Calculations on Ga3Al3AsP5 (space group P1) with SevenNet-l3i5 (machine-learned potential) yield a V/N of 21.2 Å³ per atom.
Experiment gives unstrained SrTiO3 (cubic perovskite, Pm-3m) a highest zone-centre phonon of 544 cm⁻¹ (single crystal, 300 K, infrared ellipsometry). Calculations on cubic SrTiO3 (space group Pm-3m, No. 221) (+1% axial strain in the [001] direction) with PET-OMat-S (machine-learned potential) (remark: without LO-TO splitting) yield a highest-frequency Γ mode without LO–TO splitting of 510 cm⁻¹.
With vdW-DF-cx, we obtain for WPCl (space group P-6m2, No. 187) an average DOS within approximately ±0.2 eV of the Fermi level of 0.656 states/eV per atom.
Calculations on MnNiF4 (space group P4/nbm, No. 125) with DFT (PBEsol) (remark: doubtful) yield an average DOS within approximately ±0.4 eV of the Fermi level of 0.576 states/eV per atom and a spin polarisation in the vicinity of the Fermi level of 100 %.
Calculations on NbCo2Al (space group P4/mmm) with DFT (PBE) yield a bulk elastic modulus of 193 GPa.
Calculations on ordered PdGe0.5Si0.5 (space group Pmn2_1, No. 31) with DFT (PBE) yield a V/N of 15.8 Å³ per atom.
With r2SCAN+rVV10, we obtain for InGaSSe (space group R3m) a m_e* of 0.14 m0.
Experiment gives KPt2S3 (R-3m) a volume of 22.63 Å³/atom (diffraction). With MACE-MPA-0 (machine-learned potential), we obtain for KPt2S3 (space group R-3m, No. 166) a V/N of 23.8 Å³ per atom.